NiAl7 (P-6m2, #187), +1.5% biaxial strain in the (0001) plane / EAM (force field) / average volume per atom 16 Å^3/atom
NbWTe4, sheet, +3% uniaxial strain in its plane, at right angles to a shortest lattice vector, other dimensions held / PBE / work function 4.9 eV
TiGeSi (F222, #22), +1.5% uniaxial strain along [100] / PBEsol / maximum distance from Si to its first-shell neighbors 2.846 Å / mean transverse normal strain -0.226 %
ordered Sn0.5Ge0.5O (P4/nmm, #129) / vdW-DF-cx / average volume per atom 16 Å^3/atom
Hf2GeSiO8 (I-4m2, #119), on the lattice of Hf2SnSiO8 / PBE / hole effective mass mh* harmonically averaged over directions 2.485 mₑ
RuCo2TiSi8 (P4/mmm, #123) / LDA / calculated band gap Eg 0.0 eV
TaCr3Si4 (R3) / MACE-MPA-0 (machine-learned potential) (remark: without LO-TO splitting) / highest phonon wavenumber at q = 0 (without LO–TO splitting) 412 cm⁻¹
Bi2FeAlO6 (P4/mmm, #123), at 12 GPa / PBE / electronic DOS in a window of about ±0.2 eV centered on the Fermi energy 0.294 states/eV per atom / spin polarisation in the vicinity of the Fermi level -57.94 %
RbAgO (I4/mmm) / PBEsol (remark: doubtful) / hole effective mass mh* harmonically averaged over directions 3.619 mₑ
monoclinic CaC2-II / PBEsol / average volume per atom 16 Å^3/atom; vs observed: CaC2 (P-1): volume = 16.32 Å³/atom (diffraction)
CSiO4 (Cmmm, #65) / PBEsol+U (remark: doubtful) / hole effective mass mh* harmonically averaged over directions 2.383 mₑ
GaAlB2N4 (Cm, #8), -2.4% biaxial strain in the (001) plane / HSE06@PBE / calculated band gap Eg 5.1 eV
CrNiAs8 (P-31c, #163) / PBE / length of lattice vector a 6.695 Å / c lattice constant 9.435 Å
GaAlInP3 (Cm, #8) / PBEsol0 (remark: doubtful: it includes the strain energy of another functional's geometry) / energy per atom referenced to the P3m1-ordered phase with 33% unlike pairs -7.813 meV atom⁻¹
Hf3SnO8 (P-4m2, #115), at 6 GPa / PBE / calculated minimum direct band gap 2.797 eV
HfGeO4 (Cmmm), +1.5% uniaxial strain along [010] / WC / calculated band gap Eg 1.4 eV
IrCo2Ni (P4/mmm, #123), at 16 GPa / WC / electronic DOS in a window of about ±0.2 eV centered on the Fermi energy 1.519 states/eV per atom / average Fermi velocity 2.652 10⁵ m/s / spin polarisation in the vicinity of the Fermi level -27.41 % / maximum spin magnetic moment on a single atom 1.304 μB
Nb4VN5 (I4/mmm, #139) / HSE06 / maximum spin magnetic moment on a single atom 1.540 μB
Co2ReGa (Fm-3m, #225) / MACE-MPA-0 (machine-learned potential) / average volume per atom 12 Å^3/atom
Cd4SSeTe2 (Pm, #6), -2.4% biaxial strain in the (001) plane / PBEsol / average volume per atom 30 Å^3/atom
TaO2Br (P4/mmm, #123) / PBEsol / average volume per atom 19 Å^3/atom
GaSb / LAK / Hill shear modulus 26.57 GPa / VRH Young's modulus 65.50 GPa / elastic modulus C11 62.52 GPa / elastic modulus C12 29.96 GPa / elastic modulus C44 36.90 GPa; vs observed: shear modulus = 35.4 GPa (zincblende, isotropic polycrystal average), Young's modulus = 88 GPa (zincblende, isotropic polycrystal average), C11 = 88 GPa, C12 = 40.26 GPa (zincblende, 298 K), C44 = 43.3 GPa (cubic, 298 K)
Cd3GaN (Pm-3m, #221) / PET-OMat-S (machine-learned potential) / polycrystalline longitudinal sound velocity 3.329 km/s / S-wave velocity of the polycrystalline material 1.171 km/s / Debye temperature (elastic) 145.4 K
Sc2GaAl2P5 (Imm2, #44) / PBEsol / density 2.760 g/cm^3 / mean NN distance 2.401 Å / length of lattice vector a 3.919 Å / b lattice parameter 20.63 Å / c lattice constant 5.483 Å / mean P-site bond distance (CN = 4) 2.440 Å